Simulation summary

Formula & Symmetry & Case & measured & Theory & Remark & Result \\
\hline
CuPt-ordered Ga2PAs & R3m & +0.75% biaxial strain in the (0001) plane & - & GFN1-xTB (tight binding) & - & softest optical mode frequency at q = 0 (negative if unstable) 59.16 1/cm \\
ZrTi2 & P6/mmm, No. 191 & (0001) biaxial strain, ε∥ = +1.5%, ε⊥ = 0 & - & SevenNet-0 (machine-learned potential) & - & softest optical mode frequency at q = 0 (negative if unstable) -52.40 1/cm \\
C11b Cr2Al & I4/mmm, No. 139 & uniaxial strain ε = -1% along [110] & - & CHGNet 0.3.0 (machine-learned potential) & - & softest optical mode frequency at q = 0 (negative if unstable) 167.0 1/cm \\
pyrite iron disulfide & - & - & - & DFT-PBE & - & softest optical mode frequency at q = 0 (negative if unstable) 213.1 1/cm \\
MgPbZr2O6 & Pmm2, No. 25 & - & - & SevenNet-0 (machine-learned potential) & - & softest optical mode frequency at q = 0 (negative if unstable) -163.5 1/cm \\
ScPb2TaO6 & Amm2, No. 38 & (001) biaxial strain, ε∥ = +2%, ε⊥ = 0 & - & PET-OMat-S (machine-learned potential) & - & softest optical mode frequency at q = 0 (negative if unstable) 36.07 1/cm \\
bismuth oxyselenide & I4/mmm, No. 139 & uniaxial strain ε = -0.75% along [001] & - & PET-OMat-S (machine-learned potential) & - & softest optical mode frequency at q = 0 (negative if unstable) 36.01 1/cm \\
Li4PdCdGa2 & R3m, No. 160 & - & - & PET-OMAD-S (machine-learned potential) & - & softest optical mode frequency at q = 0 (negative if unstable) 69.12 1/cm \\
ordered In0.25Al0.75As & P-43m, No. 215 & - & - & DFT-PBE & - & softest optical mode frequency at q = 0 (negative if unstable) 68.78 1/cm; signed birefringence (nε − nω) 0.000 \\
2H-copper aluminum oxide & - & (0001) biaxial strain, ε = +1.2% & unstrained CuAlO2 (R-3m): electronic permittivity 3.6 (single crystal, along c, refractive index from interference fringes) & DFT-PBEsol & - & softest optical mode frequency at q = 0 (negative if unstable) 71.05 1/cm; ε∞ (isotropic average) 5.572 \\
Ba2ZrTaO6 & P4/mmm & - & - & MACE-MPA-0 (machine-learned potential) & - & softest optical mode frequency at q = 0 (negative if unstable) 76.75 1/cm \\
AgFeC2O6 & R-3, No. 148 & uniaxial strain ε = -2% along [0001] & - & PET-OMat-S (machine-learned potential) & not the ground state & softest optical mode frequency at q = 0 (negative if unstable) 99.07 1/cm \\
AgBiF4 & Cmmm, No. 65 & - & - & PET-MAD-S 1.6 (machine-learned potential) & - & softest optical mode frequency at q = 0 (negative if unstable) -62.61 1/cm \\
Fe2CoNi & P-6m2, No. 187 & - & - & SevenNet-0 (machine-learned potential) & - & softest optical mode frequency at q = 0 (negative if unstable) 79.52 1/cm \\
ordered InP0.5As0.5 & P3m1, No. 156 & - & - & DFT-PBE & - & softest optical mode frequency at q = 0 (negative if unstable) 35.63 1/cm \\
InGa2Sb3 & I-4m2, No. 119 & - & - & DFT (LDA) & - & softest optical mode frequency at q = 0 (negative if unstable) 43.45 1/cm \\
MgZnTe2 & P3m1 & -1.6% biaxial strain in the (0001) plane & - & DFT-PBEsol & - & softest optical mode frequency at q = 0 (negative if unstable) 37.90 1/cm; ε∞ (isotropic average) 7.215 \\
rock-salt indium antimonide & Fm-3m, No. 225 & (001) biaxial strain, ε = +1.5% & - & DFT-PBEsol & - & softest optical mode frequency at q = 0 (negative if unstable) 89.68 1/cm \\
ordered GaP0.5Sb0.5 & P-4m2, No. 115 & using the Ga2AsSb cell parameters & - & DFT-PBEsol & - & softest optical mode frequency at q = 0 (negative if unstable) 72.32 1/cm \\
SnSi3C2Ge2 & Cm, No. 8 & - & - & PET-MAD-S 1.6 (machine-learned potential) & doubtful: it relaxed to a cell whose proportions differ from the given one's by over 8% & softest optical mode frequency at q = 0 (negative if unstable) 79.35 1/cm \\
VFe2Al & Fm-3m, No. 225 & - & - & SevenNet-l3i5 (machine-learned potential) & - & softest optical mode frequency at q = 0 (negative if unstable) 206.1 1/cm \\
Sr2TiGeO6 & Fm-3m, No. 225 & - & - & DFT (r2SCAN) & - & softest optical mode frequency at q = 0 (negative if unstable) 80.29 1/cm \\
ordered Sn0.2Si0.8C & Imm2, No. 44 & - & - & DFT-PBEsol & - & softest optical mode frequency at q = 0 (negative if unstable) 150.6 1/cm \\
C15 NaPt2 & Fd-3m & - & - & DFT-PBE & - & softest optical mode frequency at q = 0 (negative if unstable) 73.13 1/cm \\